Task: estimate the GGA-PBEsol result for monoclinic SnGeSi₂O₈ [C2, no. 5] (uniaxial strain ε = +1.6% along [100]).
Answer: volume 15.5 Å3/atom

Task: estimate the PET-OMAD-S+D3(BJ) (machine-learned potential) result for tetragonal HgCdBr₂I₂ [P4̄m2, no. 115] (uniaxial strain ε = +1% along [110]).
Answer: volume 33.5 Å3/atom

Task: estimate the r²SCAN result for Ti4Rh5Ni [P4/mmm].
Answer: volume 14.2 Å3/atom

Task: estimate the PBE+U result for hexagonal GaCrHg₄O₇ [P6₃/mmc, no. 194].
Answer: volume 14.8 Å3/atom

Q: What does GGA-PBEsol give for orthorhombic Re₄Y₂SiGeC₂ [Amm2, no. 38] (under biaxial strain of +1.6% in the (001) plane)?
A: The volume is 15.9 Å3/atom.

Task: estimate the PBE+D3(BJ) result for B1 magnesium selenide.
Answer: volume 20.5 Å3/atom

Q: What does GGA-PBEsol give for cubic Co₃LiC [Pm3̄m, no. 221] (ISPIN = 1)?
A: The volume is 9.9 Å3/atom.

Q: What does PET-OMat-S (machine-learned potential) give for trigonal Al₂GaIn₃Sb₆ [P3m1, no. 156] (under biaxial strain of -1% in the (112̄0) plane)?
A: The volume is 32.8 Å3/atom.

Q: What does GGA-PBE give for ZnPdO2 [Pmna]?
A: The volume is 12.6 Å3/atom.

Q: What does GGA-PBE give for cubic Hf₂SrBaO₆ [Fm3̄m, no. 225]?
A: The volume is 14.7 Å3/atom.

Task: estimate the r²SCAN result for cubic SnPtLa [F4̄3m, no. 216].
Answer: volume 27.0 Å3/atom
As measured, SnPtLa (Pnma) has a volume of 23.63 Å³/atom (diffraction).

Q: What does PET-OMat-S (machine-learned potential) give for tetragonal CuMg₄O₅ [I4/mmm, no. 139] (under biaxial strain of +2% in the (001) plane)?
A: The volume is 9.9 Å3/atom.

Task: estimate the GGA-PBEsol result for SMoO6 [P4/mbm].
Answer: volume 10.7 Å3/atom
Experiment gives SMoO6 (C2/c) a volume of 14.02 Å³/atom (diffraction).

Task: estimate the r²SCAN result for Ge2Sb2SeTe4 [Cm].
Answer: volume 31.2 Å3/atom

Q: What does GGA-PBE give for Fe3Ni2 [C2/m] (-1.5% uniaxial strain along [001])?
A: The volume is 11.4 Å3/atom.

Task: estimate the PET-OMat-S (machine-learned potential) result for dhcp iron [P6₃/mmc, no. 194].
Answer: volume 10.4 Å3/atom
Experimentally, Fe (Im-3m) has a volume of 11.77 Å³/atom (300 K, diffraction).

Q: What does GGA-PBEsol give for KLaHf2O6 [Amm2]?
A: The volume is 13.6 Å3/atom.

Q: What does PBE+U give for CdZnF4 [Cmmm]?
A: The volume is 14.0 Å3/atom.

Q: What does PBE+D3(BJ) give for trigonal MoWSSe₃ [P3m1, no. 156] (uniaxial strain ε = +1% along [112̄0])?
A: The volume is 19.3 Å3/atom.

Q: What does r2SCAN+rVV10 give for hexagonal ZnO (zinc oxide) [P6₃/mmc, no. 194]?
A: The volume is 13.5 Å3/atom.
As measured, ZnO (P63mc) has a volume of 11.90 Å³/atom (298 K, diffraction).

Task: estimate the GGA-PBE result for Ir5Ni [P-6m2].
Answer: volume 14.1 Å3/atom

Task: estimate the AM05 result for tetragonal ZnCdSe₂ [P4̄m2, no. 115].
Answer: volume 26.1 Å3/atom

Task: estimate the r²SCAN result for hexagonal VNb₂N₃ [P6̄m2, no. 187].
Answer: volume 10.1 Å3/atom

Q: What does MACE-MPA-0 (machine-learned potential) give for orthorhombic Zr₂HfGeO₈ [Amm2, no. 38]?
A: The volume is 11.4 Å3/atom.